Within r²SCAN, a 2D sheet of WVS2Te2 (strained +1.5% along both in-plane axes) is found to have a computed band gap of 0.0 eV.

Within HSE03, ZrTiSn2S8 (C2/m) (biaxially strained by -2.4% in the (001) plane) is found to have a computed band gap of 0.8 eV.

A 2D sheet of Ge4P2BrCl was studied in HSE, where its computed band gap equals 1.7 eV.

Within PBE0@PBE, InAlPAs (P3m1) is found to have a computed band gap of 2.6 eV.

GeSi5N8 (R-3m) was studied in rev-vdW-DF2, where its computed band gap equals 2.4 eV.

W3MoSe5Te3 (P3m1) was studied in rev-vdW-DF2, where its computed band gap equals 0.6 eV.

lithium bismuthate (R-3c) was studied in HSE03, where its computed band gap equals 1.4 eV. Measurements on LiBiO3 (Pccn) find an optical gap of 1.8 eV (diffuse reflectance).

Within GW (G0W0@PBE), titanium orthosilicate (Cmmm) (+0.8% uniaxial deformation along [100]) is found to have a computed band gap of 2.7 eV.

octalithium silicate (P63cm) (+1.5% shear deformation between [11-20] and [1-100]) was studied in revTPSS, where its computed band gap equals 4.7 eV.

Within PW91, YAP (yttrium monoaluminate) is found to have a computed band gap of 5.7 eV.

manganese aluminum (Pm-3m) (using the MnRh cell parameters) was studied in LAK, where its computed band gap equals 0.0 eV.

Within HSE, Ge2SSe (R-3m) (under 1 GPa) (remark: doubtful: the step to a band edge, which was taken from another method's bands, may not hold here) is found to have a computed band gap of 0.0 eV. Measurements on Ge2SSe (alloy, Pnma) at ambient pressure find a band gap of 1.28 eV (optical absorption).

HfMoSi (Pnma) (+6.75% shear deformation between [010] and [001]) was studied in LAK, where its computed band gap equals 0.0 eV.

GeSi2N4 (P21/m) (biaxially strained by -1.5% in the (001) plane) was studied in HSE06@PBE, where its computed band gap equals 5.4 eV.

TiSi2O6 (C222) (+1.5% shear deformation between [001] and [100]) was studied in GGA-PBE, where its computed band gap equals 4.1 eV.

KLi2F3 (Immm) (under 4.5 GPa) was studied in HSE06+D3(BJ), where its computed band gap equals 9.4 eV.